Cd4GeSe6 in Cc by r²SCAN+rVV10 => mean atomic volume 26 Å3/atom [lab value: volume 26.27 Å³/atom (293 K, diffraction)]
MgMnO6Si2 in C2/c, point defect Vac_O[0] by r²SCAN+U => total magnetic moment change ΔM upon vacancy formation 0.00 μB
BiCuSr in P63/mmc by DFT-r2SCAN => mean atomic volume 28 Å3/atom
Pd5PbP in P4/mmm, (001) surface by DFT-r2SCAN => E_surf 1.1 J/m^2
F4Li2Zn(001) slab in P4122 by DFT-r2SCAN (remark: may be polar) => E_surf 1.0 J/m^2
Ti3Rh2In3 in P-62m by DFT-r2SCAN => D_calc 8.18 g/cm³, decomposition energy (negative if stable) -5 meV per atom, E_coh per atom 4.56 eV atom⁻¹, DOS at EF 0.41 per eV per atom
Cu16Ni47Pt in I4/mmm by DFT-r2SCAN => largest atom-resolved magnetic moment 0.65 μB, magnetization 0.46 T, magnitude of the spin polarisation of the Fermi-level density of states 61 %, energy change from FM to the most stable non-FM ordering 15 meV per magnetic atom
cotunnite-type CaF2, point defect S_i by r²SCAN, against HSE06's band edges => defect donor level below the conduction band edge 6.33 eV, acceptor ionisation energy (EA − EV) 5.23 eV, deepest defect transition level, from the nearer of the VBM and CBM 4.79 eV
Ca2MgMoO6 in P21/c by DFT-r2SCAN => mean atomic volume 11 Å3/atom
ordered RbMg0.5Zn0.5F3(100) slab in Fm-3m by HSE06, as a correction to r²SCAN (remark: from the mean of two faces 2.0 eV apart) => HSE06 ionization potential of the most stable surface 8.48 eV, electron affinity (EA) from the HSE06 hybrid functional 0.24 eV
AuRh2Sn4 in C2/m by DFT-r2SCAN => E_f -0.3 eV atom⁻¹
Ag2MgSiTe4 in I-42m, point defect Co_Si by the study of a defect (r²SCAN+rVV10, along one configuration coordinate) => defect luminescence FWHM at 300 K 0.14 eV
o-MoPRu by DFT-r2SCAN => D_calc 9.36 g/cm³, decomposition energy (negative if stable) -40 meV per atom, E_coh per atom 5.67 eV atom⁻¹, DOS at EF 0.41 per eV per atom
LaRe2Si2 in Imma by DFT-r2SCAN => mean atomic volume 19 Å3/atom [lab value: volume 18.08 Å³/atom (diffraction)]
MoN4Sc3 in P2/c by DFT-HSE06 => largest atom-resolved magnetic moment 1.16 μB, magnetization 0.00 T
In4PtSr in Cmcm by DFT-r2SCAN => bulk modulus 61 GPa
FePW in Pnma by DFT-r2SCAN (remark: the magnetic order is undecided) => largest atom-resolved magnetic moment 0.17 μB, magnetization 0.00 T, magnitude of the spin polarisation of the Fermi-level density of states 0.00 %, energy change from FM to the most stable non-FM ordering -3 meV per magnetic atom
Ga3AlO6 in R-3 by DFT-HSE06 => calculated energy band gap 5.3 eV [lab value: Al0.5Ga1.5O3 (alloy, monoclinic beta, C2/m): band gap 5.15 eV (film, XPS energy loss onset)]
Sc3Mg2 in Cmcm by r²SCAN+rVV10 => mean atomic volume 23 Å3/atom
BiSb3Se6 in R3m by HSE06+D3 => mean atomic volume 26 Å3/atom
Fe3Pd8(150) slab in Cmmm by DFT-r2SCAN => E_surf 1.9 J/m^2
Sb3Tb4Te in Pm-3m by r²SCAN+rVV10 => shear modulus G 43 GPa, Young's modulus (Y) 107 GPa
La3O10U2(111) slab in C2/m by DFT-r2SCAN (remark: may be polar) => E_surf 0.6 J/m^2
Mg3Nb2O8(010) slab in C2/m, alternative termination by DFT-r2SCAN (remark: may be polar) => E_surf 2.3 J/m^2